HgIn2S4 (space group Fd-3m) / MS2 / formation energy -0.49 eV per atom
Fe2P-type Pd₂Si / HSE06 hybrid DFT / formation energy -0.83 eV per atom [observed: formation enthalpy -240 kJ/mol (298 K)]
chalcopyrite CuAlSe2 (space group I-42d) / MS2 / formation energy -0.64 eV per atom
Ag3VO4 (space group C2/c) / revPBE+D3 / formation energy -0.96 eV per atom
C54 TiSi2 (space group Fddd) / PET-MAD (a learned potential that was trained on r2SCAN), at its own relaxed structure and not DFT's / formation energy -0.53 eV per atom [observed: formation enthalpy -42.9 kcal/mol (298 K)]
kotoite-type B₂Ni₃O₆ / r2SCAN meta-GGA / formation energy -1.81 eV per atom
SrAuSi₃ (strontium gold silicide) (space group I4mm) / BEEF-vdW / formation energy -0.29 eV per atom
GdIn₃ intermetallic (space group Pm3̄m) / revPBE / formation energy -0.42 eV per atom
Ruddlesden-Popper Sr2TiO4 (space group I4/mmm) / rVV10 / formation energy -3.29 eV per atom [observed: formation enthalpy -3.387 eV/atom (298 K, Kubaschewski's thermochemical tables)]
AlB2-type Si₂Y / GGA-PBEsol / formation energy -0.62 eV per atom
herzenbergite (SSn) / GGA-PBEsol / formation energy -0.48 eV per atom [observed: formation enthalpy -100 kJ/mol, or -0.5182 eV/atom (298 K)]
ZnSeO3 (space group Pbca) / GGA-PBE / formation energy -1.07 eV per atom [observed: ZnSeO3 (phase not stated): formation enthalpy -155.9 kcal/mol, or -1.352 eV/atom (298 K)]
α-GeS / rev-vdW-DF2 / formation energy -0.34 eV per atom [observed: formation enthalpy -69 kJ/mol (298 K)]
Pd(IO3)2 (space group Pbca) / SCAN / formation energy -0.37 eV per atom
Zn2MoO4(SeO3) (space group P21) / LAK / formation energy -1.73 eV per atom
1T-TiSe2 (space group P-3m1) / SCAN / formation energy -1.25 eV per atom
YCl₃ (yttrium chloride) (space group C2/m) / GGA-PBE / formation energy -2.36 eV per atom [observed: formation enthalpy -234.8 kcal/mol (298 K, solution calorimetry)]
Sc5Ge3 (space group P63/mcm) / DFT-LDA / formation energy -0.93 eV per atom
LiN₃ (lithium nitride) (space group C2/m) / revPBE+D3 / formation energy -0.13 eV per atom [observed: formation enthalpy 2.6 kcal/mol (298 K)]
AgCd₂GaS₄ (silver cadmium gallium sulfide) (space group Pmn2₁) / r2SCANh / formation energy -0.76 eV per atom
Rb₂CuCl₄ (rubidium copper chloride) (space group Cmce) / r2SCAN+rVV10 / formation energy -1.69 eV per atom
CeS (cerium sulfide) (space group Fm3̄m) / r2SCAN+rVV10 / formation energy -2.35 eV per atom [observed: formation enthalpy -459.4 kJ/mol (298 K)]
3R-CuInO₂ / r2SCAN+rVV10 / formation energy -1.36 eV per atom
C15 Zn₂Zr / rVV10 / formation energy -0.29 eV per atom [observed: formation enthalpy -0.512 eV/atom (298 K)]
CsInTe2 (space group C2/c) / r2SCAN meta-GGA / formation energy -0.94 eV per atom
BrCuSe₃ (space group Pmna) / MS2 / formation energy -0.12 eV per atom
GeTe₄Zr (space group Cmc2₁) / HSE06 hybrid DFT / formation energy -0.64 eV per atom
A15 V3Sn (space group Pm-3n) / GGA-PBE / formation energy -0.06 eV per atom [observed: formation enthalpy -66.9 kJ/mol, or -0.173 eV/atom (cubic, 298 K)]
B₃Cd₄LuO₁₀ (space group Cm) / r2SCANh / formation energy -2.25 eV per atom
yellow-phase CsI₃Sn / LAK / formation energy -1.03 eV per atom
Y5Si3 (space group P63/mcm) / HSE06 hybrid DFT / formation energy -0.80 eV per atom
CeCoIn₅ intermetallic (space group P4/mmm) / r2SCAN meta-GGA / formation energy -0.33 eV per atom